DFT results

- BaFe$_2$B$_2$O$_7$ (R32, No. 155), Ru-for-Fe substitution (RuFe), 1 in 6: HSE06 (remark: not the ground state; doubtful) calculated largest energy gap near the Fermi level 2.217 eV, calculated gap between the highest occupied and lowest unoccupied levels 2.217 eV, net spin magnetisation per cell 24 Bohr magnetons, maximum local spin moment 4.186 Bohr magnetons
- KCdCO$_3$F (P$\bar{6}$c2, No. 188), neutral vacancy on the Cd sublattice (VCd), 42-atom cell: HSE06 calculated largest energy gap near the Fermi level 4.170 eV, calculated gap between the highest occupied and lowest unoccupied levels 0.000 eV, maximum local spin moment 0.226 Bohr magnetons; vs expt.: undoped KCdCO3F (P-6m2): optical gap = 5.11 eV (powder, diffuse reflectance)
- V$_5$O$_{12}$ (P1, No. 1), neutral vacancy on the O sublattice (v$_{O}$) (site 8 of 12), 34-atom cell: r2SCAN0 calculated largest energy gap near the Fermi level 3.284 eV, calculated gap between the highest occupied and lowest unoccupied levels 3.284 eV, net spin magnetisation per cell 4 Bohr magnetons, maximum local spin moment 0.821 Bohr magnetons
- Rb$_2$NaAs (P6$_3$/mmc, No. 194): HSE06 calculated largest energy gap near the Fermi level 0.644 eV, calculated gap between the highest occupied and lowest unoccupied levels 0.644 eV
- Sc$_3$InAl$_2$N$_6$ (Pmmm, No. 47), neutral interstitial N (N$_{i}$), 48-atom cell: HSE06 calculated largest energy gap near the Fermi level 1.496 eV, calculated gap between the highest occupied and lowest unoccupied levels 1.496 eV, net spin magnetisation per cell 1 Bohr magnetons, maximum local spin moment 0.219 Bohr magnetons
- MgMnBi$_2$S$_4$Cl$_2$ (C2/m, No. 12), neutral interstitial Cl (Cl$_{i}$), 30-atom cell: HSE06 (remark: not the ground state) calculated largest energy gap near the Fermi level 1.276 eV, calculated gap between the highest occupied and lowest unoccupied levels 0.206 eV, net spin magnetisation per cell 14 Bohr magnetons, maximum local spin moment 4.531 Bohr magnetons
- MgH4O2I2 (C2/m), S substituting for I, 1 in 6: GW (G0W0 from r2SCAN) (remark: doubtful) calculated largest energy gap near the Fermi level 3.231 eV
- SrYAgSe$_3$ (C2/m, No. 12), neutral Se-on-Ag antisite defect (SeAg), 36-atom cell: rMS-RPBEl calculated largest energy gap near the Fermi level 0.798 eV, calculated gap between the highest occupied and lowest unoccupied levels 0.137 eV
- CaWO$_4$ (calcium tungsten oxide) (C2/c, No. 15), Se-for-O substitution (SeO), 1 in 16: r2SCAN calculated largest energy gap near the Fermi level 2.787 eV, calculated gap between the highest occupied and lowest unoccupied levels 2.787 eV
- SrCa2N2 (P-3m1), Si substituting for N, 1 in 12: HSE06 (remark: doubtful: the run may have ended in a false, metastable or unconverged electronic or spin state) calculated largest energy gap near the Fermi level 1.030 eV
- 2H-silicon carbide, Ir-for-Si substitution (IrSi), 6.25% Ir: DD-r2SCANH calculated largest energy gap near the Fermi level 1.104 eV, calculated gap between the highest occupied and lowest unoccupied levels 1.042 eV, net spin magnetisation per cell 1 Bohr magnetons, maximum local spin moment 0.305 Bohr magnetons; vs expt.: undoped SiC (2H, P63mc): band gap = 3.2 eV
- SrZrAs$_2$O$_8$ (C2/m, No. 12), P-for-As substitution (PAs), 1 in 6: PBEsol calculated largest energy gap near the Fermi level 3.618 eV, calculated gap between the highest occupied and lowest unoccupied levels 3.618 eV
- rhombohedral BiAlO$_3$ (R3c, No. 161), Ge-for-Al substitution (GeAl), 1 in 8: HSE06 calculated largest energy gap near the Fermi level 3.959 eV, calculated gap between the highest occupied and lowest unoccupied levels 0.000 eV
- Cs$_2$NH$_5$ (Cm, No. 8): AM05 calculated largest energy gap near the Fermi level 3.136 eV, calculated gap between the highest occupied and lowest unoccupied levels 3.136 eV
- MgCdSSe (Cm, No. 8): LAK calculated largest energy gap near the Fermi level 2.504 eV, calculated gap between the highest occupied and lowest unoccupied levels 2.504 eV
- Sr$_2$CaMoN$_4$ (Pmn2$_1$, No. 31), neutral vacancy on the Sr sublattice (VSr), 32-atom cell: HSEsol calculated largest energy gap near the Fermi level 2.091 eV, calculated gap between the highest occupied and lowest unoccupied levels 0.207 eV, net spin magnetisation per cell 2 Bohr magnetons, maximum local spin moment 0.446 Bohr magnetons